DFT results

Compound & Space group & Case & Method & Result & experimental value \\
\hline
CaMgTe2 & P-3m1, No. 164 & - & r2SCAN+rVV10 & calculated energy gap 1.91 eV & - \\
BeGa2GeN4 & Pc & - & HSE06 & calculated smallest valence-to-conduction band separation at the same k-point 4.12 eV & - \\
ScAsO3 & R-3, No. 148 & - & r2SCAN & magnetic moment per atom 0.00 μ_B/atom & - \\
Li5MgHf18N24 & P-3m1 & (10-13) surface & PBEsol & surface energy γ 1.90 J m-2 & - \\
ScAlCO & P-3m1 & - & r2SCAN+rVV10 & mean atomic volume 11.8 Å^3/atom & ScAlCO (R-3m): volume 11.55 Å³/atom (293 K, diffraction) \\
BaHf2Sn4 & I4/mmm, No. 139 & - & r2SCAN & calculated energy gap 0.00 eV & - \\
ZnCoS2 & P-4m2 & - & HSE06 & calculated energy gap 2.93 eV & - \\
CdInSeI & R3m & - & HSE06 & calculated smallest valence-to-conduction band separation at the same k-point 1.67 eV; calculated fundamental gap including spin–orbit effects 1.50 eV & - \\
beta-germanium(IV) nitride & - & - & HSE06 & HSE06 maximum zone-center phonon frequency without the non-analytical term correction 932 1/cm; HSE06 integrated intensity of the strongest infrared band 3913 km/mol per formula unit; ΣI_IR/V (all modes, HSE06) 84.24 km/mol per Å³; strongest IR line intensity normalized to the sum of all IR intensities, calculated with HSE06 54 %; strongest IR-active phonon frequency from the HSE06 hybrid functional 772 1/cm & Ge3N4 (Fd-3m): highest zone-centre phonon 856 cm⁻¹ (powder, Raman spectroscopy) \\
K6NaGeVO8 & P-1, No. 2 & - & HSE06 & calculated smallest valence-to-conduction band separation at the same k-point 4.69 eV; theoretical density 2.76 g/cc; ΔE vs. competing phases 25 meV/atom & - \\
Ti3Ru2RhSiP2 & Amm2, No. 38 & - & r2SCAN+rVV10 & theoretical density 7.21 g/cc; ΔE vs. competing phases 38 meV/atom; atomization energy per atom 6.21 eV per atom; density of states at the Fermi level 0.58 per eV per atom & - \\
Mg4RhPd & I422 & spin-orbit: if heavy & r2SCAN & ρph(300 K) along the best-conducting direction (r2SCAN, SOC-corrected where applicable) 4.51 μΩ cm; resistivity along the most resistive direction divided by that along the least resistive (r²SCAN, any spin-orbit correction included) 2.26; electrical resistivity due to phonon scattering at 77 K in the Ziman approximation, using r2SCAN with any correction for spin-orbit interaction 0.83 μΩ cm; phonon-limited TCR at 300 K (r2SCAN, including any SOC correction) 0.367 % per K; Drude relaxation time at 300 K 23.8 fs; r2SCAN plasma frequency 6.09 eV & - \\
V2MnFe5 & P4/mmm, No. 123 & - & PBEsol & phonon-limited resistivity along the most conductive direction at 300 K 24.65 μΩ cm; average transport spin polarization P (phonon scattering only) -7 %; unsigned mean current spin polarisation with phonon scattering alone 7 %; maximum current spin polarization in any direction (electron–phonon scattering only) 7 % & - \\
TiVC2 & R-3m, No. 166 & - & PBEsol & elastic shear modulus 218 GPa; E 526 GPa & - \\
ScInO & R-3m & (10-17) surface & r2SCAN & vacuum work function 3.29 eV & - \\
V2Co3Sn2 & P-4m2, No. 115 & - & r2SCAN & site magnetic moment (max.) 1.47 Bohr magnetons; net magnetization 0.34 T; magnitude of the spin polarization at the Fermi level 100 %; energy of the lowest non-ferromagnetic order relative to the ferromagnetic state 31 meV per magnetic atom & - \\
Sc3AlO & Pm-3m, No. 221 & spin-orbit: if heavy & r2SCAN with the coupling to phonons & r2SCAN electronic specific heat coefficient γ, including any spin-orbit correction 10.64 mJ/(mol K²) & - \\
CdIn2GeN4 & I-42m, No. 121 & - & r2SCAN+rVV10 & mean atomic volume 14.2 Å^3/atom & - \\
Hg2CdZnS4 & P-42m & - & r2SCAN+rVV10 & bulk modulus B 67 GPa & - \\
NiO & Fm-3m & temperature: 300 & Boltzmann equation in the hybrid HSE06 & average phonon linewidth-to-frequency ratio at 300 K from the Boltzmann transport equation with HSE06 1.52 %; off-diagonal fraction κOD/κL at 300 K from phonon Boltzmann transport at the HSE06 level 0.36 % & - \\
SnTa2MoS6 & P6322, No. 182 & - & PBEsol & mean atomic volume 20.1 Å^3/atom & - \\
Li2Ti3Pd2AuIn3 & Imm2 & start: r²SCAN & GW (G0W0@r2SCAN) & calculated energy gap 0.61 eV & - \\
LiAgAl2S4 & I-4, No. 82 & - & HSE06+D3 & mean atomic volume 19.7 Å^3/atom & - \\
HfSF & P213, No. 198 & - & r2SCAN & calculated energy gap 0.00 eV & - \\
Sc6Ir2O & P21/c, No. 14 & - & r2SCAN & minimum over directions of the r2SCAN phonon-limited resistivity ρ at 300 K 191.01 μΩ cm & - \\
CaMg2P2 & P-3m1 & - & r2SCAN & theoretical density 2.33 g/cc; ΔE vs. competing phases -110 meV/atom; atomization energy per atom 3.61 eV per atom & - \\
trititanium pentaoxide & C2/m, No. 12 & - & r2SCAN & mean atomic volume 10.6 Å^3/atom & Ti3O5 (Cmcm): volume 10.77 Å³/atom (diffraction) \\
MgV2O4 & I41/a, No. 88 & - & r2SCAN+U & calculated energy gap 1.42 eV & - \\
Sr2Ir2O7 & Fd-3m, No. 227 & - & r2SCAN & site magnetic moment (max.) 0.19 Bohr magnetons; net magnetization 0.08 T; magnitude of the spin polarization at the Fermi level 57 %; energy of the lowest non-ferromagnetic order relative to the ferromagnetic state 7 meV per magnetic atom & - \\
GdBiFe2O6 & Pm, No. 6 & - & HSE06 & calculated energy gap 3.24 eV & GdBiFe2O6 (alloy, Pnma): band gap 1.8 eV (UV-vis absorption) \\
cubic GeTe & Fm-3m & - & HSE06 & magnetic moment per atom 0.00 μ_B/atom & - \\
TlCu3In6SiTe13 & P1, No. 1 & - & r2SCAN+rVV10 & ΔE vs. competing phases 36 meV/atom & - \\